Simulation summary

| Formula | Symmetry | Case | Functional | Remark | Calculated band gap [eV] | experimental value |
|---|---|---|---|---|---|---|
| Ag2CoSn | Pm | AFM, alternating (010) planes | GGA-PBEsol | - | 0.00 | - |
| ScGe2SbTe5 | P3m1 | -3% (0001) biaxial strain, out-of-plane dimension fixed | HSE06 hybrid DFT | doubtful: the step to a band edge, which was taken from another method's bands, may not hold here | 0.46 | - |
| AlB5As6 | Pm | - | HSEsol | - | 1.20 | - |
| Sn2HfSiO8 | R3m | - | HSE06@PBE | - | 4.72 | - |
| Si4Ge3Sn | Pmm2 | - | HSEsol | - | 0.53 | - |
| GeBi4Te7 | P-3m1 | - | rev-vdW-DF2 | - | 0.39 | band gap = 0.17 eV (layered, alternating Bi2Te3 quintuple and GeBi2Te4 septuple layers, PbBi4Te7 type, single crystal, 23 K, ARPES) |
| pyrite-type CdSe2 | Pa-3 | - | WC | - | 0.62 | - |
| wurtzite ZnSe | P63mc | - | PBEsol+SOC | - | 0.94 | band gap = 2.83 eV (wurtzite) |
| Ti5Al2C3 MAX phase | - | - | r2SCAN meta-GGA | - | 0.00 | - |
| Bi5Sb3S12 | Pm | - | PBE0@PBE | - | 2.52 | - |
| SbInSe2Te | R3m | - | PBE+D3(BJ) | doubtful: the gap is so narrow that the bands may be crossed or inverted | 0.13 | - |
| ordered Ga0.5Al0.5N | Pmn21 | under biaxial strain of +1.5% in the (100) plane | GLLB-SC | - | 4.28 | - |
| InTaS2Se2 | Pm | under biaxial strain of -0.5% in the (100) plane | PBE0 | - | 1.16 | - |
| CuAu-ordered GaAlAs2 | P-4m2 | +2% uniaxial strain along [001] | HSE06@PBE | - | 1.78 | - |
| Ba2TiTaO6 | P4/mmm | under biaxial strain of -2.25% in the (001) plane | rev-vdW-DF2 | - | 0.00 | - |
| K2NiF4-type Ba2PbO4 | - | under 20 GPa | LDA (VWN) | - | 1.65 | Ba2PbO4 (tetragonal, I4/mmm) at ambient pressure: band gap = 1.7 eV (powder) |
| Cs4Sb3Br3 | Cm | - | HSE06 hybrid DFT | - | 0.00 | - |
| Ca2ZnH6 | I4/mmm | - | HSEsol | - | 1.55 | - |
| LiCuIBr | P3m1 | - | HSE06 hybrid DFT | - | 3.29 | - |
| YGa3N4 | P-6m2 | - | DFT-LDA | - | 0.00 | - |
| ordered AlSe0.75S0.25 | P3m1 | under biaxial strain of +0.8% in the (0001) plane | HSE06@PBE | - | 1.89 | - |
| FeCo2Pd2 | I4/mmm | - | GGA-PBEsol | - | 0.00 | - |
| zincblende ZnS | - | - | GW (G0W0 from PBE) | - | 3.11 | band gap = 3.8 eV (cubic, single crystal) |
| ordered Mg0.5Zn0.5O | P3m1 | under biaxial strain of +1% in the (0001) plane | LDA+U | - | 2.20 | Mg0.5Zn0.5O (alloy, P63mc): band gap = 4.5 eV (film) |
| Cu2CdSiTe4 | I-42m | - | r2SCAN+rVV10 | - | 0.60 | - |
| SnPbGe2Se4 | Pm | under biaxial strain of +2.25% in the (001) plane | GW (G0W0 from PBE) | - | 1.00 | - |
| WMoGe2Si2 | Cm | under biaxial strain of +2% in the (001) plane | GGA-PBEsol | - | 0.00 | - |
| Hf2ZrGeO8 | Pmm2 | - | WC | - | 0.95 | - |
| orthorhombic BaTiO3 | - | under biaxial strain of -0.5% in the (001) plane | HSE03 | - | 3.52 | unstrained BaTiO3 (perovskite, P4mm): band gap = 3.3 eV (approximate) |
| W2Mo2S3Te5 | Pm | uniaxial strain ε = +1.5% along [100] | DFT-LDA | - | 0.56 | - |
| B20 NiSi | - | under biaxial strain of +1.6% in the (001) plane | r2SCAN meta-GGA | - | 0.00 | unstrained NiSi (Pnma): band gap = 0 eV (a metal, no gap) |
| Fe | I4/mmm | -1% biaxial strain in the (001) plane | r2SCAN meta-GGA | - | 0.00 | unstrained Fe (phase not stated): band gap = 0 eV (a metal, no gap) |